First-principles data

Cr3 N7 Zr4 in C2/m (uniaxial strain ε = -3% along [100]) was studied in PBEsol, where its DOS near E_F (about ±0.4 eV) equals 0.343 states/eV per atom, its near-E_F spin polarization equals -5.17 %, its highest spin magnetic moment among all atomic sites equals 2.467 μB, its elastic strain energy equals 12.73 meV per atom and its uniaxial stress (tension positive) equals -12.92 GPa.
TaNbCN in Cm (Cm order with 62% unlike pairs) was studied in PW91, where its DOS near E_F (about ±0.4 eV) equals 0.501 states/eV per atom.
ZrNb4VN6 in P3m1 was studied in r2SCAN, where its DOS near E_F (about ±0.4 eV) equals 0.517 states/eV per atom.
Within r2SCAN, stage-1 RbC8 (remark: doubtful) is found to have a DOS near E_F (about ±0.4 eV) of 0.175 states/eV per atom.
Hg1 Mn2 S3 in Imm2 (without spin polarization) was studied in PBE, where its DOS near E_F (about ±0.4 eV) equals 0.841 states/eV per atom and its total energy relative to the ferromagnetically initialized calculation equals 658.9 meV per Mn atom.
Within optB88-vdW, Cr1 Mn3 O8 in C2/m (uniaxial strain ε = +0.8% along [001]) is found to have a DOS near E_F (about ±0.4 eV) of 0.316 states/eV per atom, a near-E_F spin polarization of -36.62 % and a highest spin magnetic moment among all atomic sites of 2.471 μB.
Within optB88-vdW, Ge2 Te5 Y2 in P-3m1 (P-3m1-ordered, unlike-pair fraction 43%) (remark: doubtful) is found to have a DOS near E_F (about ±0.4 eV) of 0.169 states/eV per atom.
Cr1 Mo1 N3 Ti1 in P3m1 was studied in PBE (remark: doubtful), where its DOS near E_F (about ±0.4 eV) equals 0.810 states/eV per atom.
NbSiC2 in P3m1 was studied in PBEsol, where its DOS near E_F (about ±0.4 eV) equals 0.367 states/eV per atom.
Al6 Ni2 Pt1 Rh3 in P4mm ((001) plane strained biaxially by -2.25%, remaining dimensions unchanged) was studied in PBEsol, where its DOS near E_F (about ±0.4 eV) equals 0.360 states/eV per atom, its elastic strain energy equals 17.62 meV per atom and its average in-plane stress (tensile positive) equals -10.19 GPa.
Cu7 Mo6 in R-3m ((0001) plane strained biaxially by +2%) was studied in LDA (VWN), where its DOS near E_F (about ±0.4 eV) equals 0.831 states/eV per atom.
Within PBE, LuFe4Al8 in I4/mmm (at 4 GPa) is found to have a DOS near E_F (about ±0.4 eV) of 0.537 states/eV per atom, a near-E_F spin polarization of -20.70 % and a highest spin magnetic moment among all atomic sites of 1.278 μB. Experimentally, LuFe4Al8 (I4/mmm) at ambient pressure has an ordered moment of 1.3 μB (for Fe).